Calculated properties

A sheet of CdI2-type GeI2 [P-3m1] (4 layers) was studied in rev-vdW-DF2, where its ionization potential (IP) equals 6.0 eV.
Within rSCAN, a (11-20)-oriented surface of rhombohedral sodium bismuth sulfide [R-3m, rhombohedral] (4.1 Å thick) is found to have an ionization potential (IP) of 5.1 eV.
A nanosheet of rhombohedral GeCrTe3 [R-3, rhombohedral] (2-layer slab) was studied in rev-vdW-DF2, where its ionization potential (IP) equals 5.1 eV.
A nanosheet of claudetite (arsenic trioxide) [P2_1/c, monoclinic] (1-layer slab) was studied in PBE+D3(BJ), where its ionization potential (IP) equals 6.1 eV.
Within PBE, a (010)-oriented surface of orthorhombic Ta2AsP [Imm2, orthorhombic] (3.4 Å thick) is found to have an ionization potential (IP) of 4.8 eV.
Within vdW-DF-cx, a (001)-oriented surface of sodium chloride (8.4 Å thick) is found to have an ionization potential (IP) of 6.4 eV. Measurements on NaCl (Fm-3m) find an ionisation energy of 9 eV.
A (010)-oriented surface of monoclinic Zn2Ba3As4 [C2/m, monoclinic] (9.0 Å thick) was studied in optB86b-vdW, where its ionization potential (IP) equals 3.2 eV.
The (010) surface of PbTe [P63/mmc] (15.5 Å film) was studied in optB86b-vdW, where its ionization potential (IP) equals 4.9 eV. When PbTe (Fm-3m) is measured, the ionisation energy is 5 eV (sum of gap and electron affinity).
Within HSE06, a nanosheet of Ga3In3S3TeSe2 (remark: doubtful) is found to have an ionization potential (IP) of 6.2 eV.
The (110) surface of cubic BAs [F-43m] (13.5 Å film) was studied in PBEsol, where its ionization potential (IP) equals 5.1 eV.
Within HSE03, a nanosheet of trigonal SnSSe [P3m1, trigonal] (3-layer slab) (remark: doubtful) is found to have an ionization potential (IP) of 6.4 eV.
A nanosheet of lead chloride was studied in PBEsol, where its ionization potential (IP) equals 7.2 eV.
Within WC, an I-for-Se substitution (site 1 of 3) in a sheet of antimony selenide (with 5.56% iodine) (remark: doubtful) is found to have an ionization potential (IP) of 4.5 eV.
A sheet of GeSSe [P3m1] (3 layers) was studied in PBEsol0 (remark: doubtful: the step to a band edge, which was taken from another method's bands, may not hold here), where its ionization potential (IP) equals 6.9 eV.
The (11-20) surface of Ge2STe [R3m] (10.0 Å film) was studied in PBEsol, where its ionization potential (IP) equals 4.7 eV.
A (11-20)-oriented surface of rhombohedral B2NP [R3m, rhombohedral] (8.6 Å thick) was studied in HSE06@PBE, where its ionization potential (IP) equals 5.3 eV.
A (11-20)-oriented surface of trigonal Zn2CaP2 [P-3m1, trigonal] (8.0 Å thick) was studied in HSE06, where its ionization potential (IP) equals 4.6 eV. Experiment gives Zn2CaP2 (P-3m1) an ionisation energy of 5 eV (powder, photoelectron yield spectroscopy).
Within LDA, the (10-10) surface of wurtzite ZnO [P63mc] (5.6 Å film) is found to have an ionization potential (IP) of 6.3 eV. As measured, it has an ionisation energy of 7.82 eV ((10-10) face).
Within PBE, the (10-10) surface of wurtzite InAs [P63mc] (7.4 Å film) is found to have an ionization potential (IP) of 4.9 eV. In the lab, InAs (F-43m) shows an ionisation energy of 5.3 eV (photoemission threshold).
A (100)-oriented surface of monoclinic Pb5Se3Te2 [C2/m, monoclinic] (6.5 Å thick) was studied in revPBE, where its ionization potential (IP) equals 4.2 eV.
A (100)-oriented surface of orthorhombic Mg5SSe3Te [Imm2, orthorhombic] (8.6 Å thick) was studied in PBE, where its ionization potential (IP) equals 5.5 eV.
A (0001)-oriented surface of α-gallium oxide [R-3c, rhombohedral] (9.0 Å thick) was studied in HSE06@PBE, where its ionization potential (IP) equals 8.3 eV.
The (100) surface of monoclinic AlGaO3 [C2/m] (5.2 Å film) was studied in revPBE, where its ionization potential (IP) equals 6.6 eV.
Within HSE06@PBE, a (11-20)-oriented surface of CuPt-ordered AlGaAs2 [R3m, rhombohedral] (6.1 Å thick) is found to have an ionization potential (IP) of 5.6 eV.